Calculated properties

| formula | symmetry | system | functional | remark | result | measured |
|---|---|---|---|---|---|---|
| C14H8O2 | P2_1/c | - | rVV10 | - | hole mass (harmonic mean over directions) 4.221 m_e | - |
| InBN2 | P3m1 | lattice fixed to that of GaBN2 | HSE06 | - | calculated band gap 2.80 eV | - |
| YAuSTe | R-3m | - | r2SCAN+D3(BJ) | doubtful: two programs disagree under rev-vdW-DF2 | lattice constant c 36.35 Å | - |
| CuAgAl2S3Te | Pm | - | r2SCAN | - | volume 22.3 Å³ per atom | - |
| TaAsTe | Immm | - | r2SCAN | - | lattice constant a 3.660 Å; lattice constant b 5.389 Å; lattice constant c 12.90 Å; density 10.01 g/cm³; mean distance to the nearest neighbour 2.766 Å | - |
| ilmenite-type LiNbO3 | R-3 | - | PBEsol | - | volume 11.0 Å³ per atom | volume 11.26 Å³/atom (diffraction) |
| ZrTiN2 | C2 | -1.5% equibiaxial strain in (010) | PBEsol | - | density of states within about 0.4 eV of the Fermi level 0.384 states/eV per atom; energy relative to the unstrained cell 8.219 meV/atom; mean in-plane stress, positive in tension -8.653 GPa | - |
| YInCu2Te4 | P2/m | - | HSE06 | - | onset of strong absorption (10 per μm) 1.740 eV; reflectance at 589 nm 36.80 %; refractive index at 589 nm 3.905; extinction coefficient at 589 nm 0.810; refractive index at 193 nm 1.660; extinction coefficient at 193 nm 2.203 | - |
| C4H8I4Sn | P-42_1c | at 4.5 GPa | LDA | - | volume 14.3 Å³ per atom | C4H8I4Sn (P-421c) at ambient pressure: volume 19.25 Å³/atom (298 K, diffraction) |
| B2CSe | I-42d | - | SevenNet-0 (machine-learned potential) | - | bulk modulus 172 GPa | - |
| YLu2Au3 | P4/mmm | on the lattice of YSc2Au3 | PBEsol | - | density of states within about 0.2 eV of the Fermi level 0.516 states/eV per atom | - |
| C5H8Se3 | C2/c | - | DD-r2SCANH | - | calculated band gap 3.95 eV | - |
| Pd6SbTe2 | I4mm | at 2.5 GPa | r2SCAN-L | - | density of states within about 0.2 eV of the Fermi level 0.544 states/eV per atom | - |
| LaZn4 | Cmcm | strained +1.8% in shear between [001] and [100] | PBEsol | - | density of states within about 0.2 eV of the Fermi level 0.608 states/eV per atom; energy relative to the unstrained cell 0.994 meV/atom; shear stress 0.925 GPa | - |
| ZrRuSi | P21/m | - | r2SCAN | - | energy of formation -0.94 eV per atom | - |
| half-Heusler VCoSb | - | parallel spin configuration | r2SCAN | - | net moment 0.33 μB per atom | VCoSb (C1b, F-43m): saturation moment per atom 0.06 μB (annealed at 850 C, weak itinerant ferromagnet, static magnetization) |
| Au2ZnSiS3Se | Cm | - | PBEsol | doubtful: it relaxed to a cell whose proportions differ from the given one's by over 8% | lowest optical phonon at the zone centre (negative if imaginary) 25.21 cm⁻¹; onset of strong absorption (10 per μm) 2.094 eV; reflectance at 589 nm 33.50 %; refractive index at 589 nm 3.681; extinction coefficient at 589 nm 0.479; refractive index at 193 nm 1.998 | - |
| C4H7I2NTe2 | Cc | +2.4% uniaxial strain along [001] | HSE06 | - | calculated smallest direct gap 2.803 eV; hole mass (harmonic mean over directions) 3.479 m_e; energy relative to the unstrained cell 0.178 meV/atom; uniaxial stress, positive in tension 0.126 GPa | - |
| HfVO4 | P-42_1m | - | mBEEF | - | energy of formation -3.17 eV per atom | - |
| Mg2MnSe3 | Imm2 | at 4 GPa | MS2 | doubtful | hole mass (harmonic mean over directions) 0.531 m_e | - |
| ZrPd3 | Pm-3m | lattice fixed to that of YPd3 | r2SCAN | doubtful: differences from other cells or methods may come from unequal k-meshes, smearings or other settings | shear modulus (Hill average) 61.56 GPa; Young's modulus (Hill average) 159.3 GPa; elastic constant C11 197.5 GPa; elastic constant C12 94.76 GPa; elastic constant C44 69.46 GPa | - |
| kesterite-type copper zinc germanium sulfide | - | - | HSE12s | - | bulk modulus 74 GPa | - |
| Sr3PtAl2InSi2 | Amm2 | - | r2SCAN | - | density of states within about 0.2 eV of the Fermi level 0.416 states/eV per atom | - |
| La2CuIrAs2O2 | P-4m2 | -1.5% biaxial strain in the (001) plane | r2SCAN | - | strain normal to the (001) plane 1.933 % | - |